| formula | space group | theory | volume [Å³/atom] | lab value |
|---|---|---|---|---|
| ordered Sn0.25Ge0.25Si0.5O2 | Imm2 | DFT-r2SCAN | 9.2 | - |
| AgAu4CuSn6 | R3 | PET-OMAD-S (machine-learned potential) | 21.8 | - |
| ordered InTe0.5Se0.5 | P63mc | SevenNet-l3i5+D3(BJ) (machine-learned potential) | 32.8 | - |
| atokite (Pd3Sn) | - | PET-MAD-S 1.6 (machine-learned potential) | 16.1 | volume 15.61 Å³/atom (diffraction) |
| CoNb2O6 | C2/m | DFT-PBE | 12.7 | CoNb2O6 (Pbcn): volume 11.32 Å³/atom (diffraction) |
| BaAl4 | I4/mmm | DFT-PBEsol | 23.0 | - |
| Ge2N2O | Imm2 | DFT-PBE | 14.3 | Ge2N2O (Cmc21): volume 13.68 Å³/atom (diffraction) |
| perovskite CaZrS3 | - | DFT-PBE | 22.4 | - |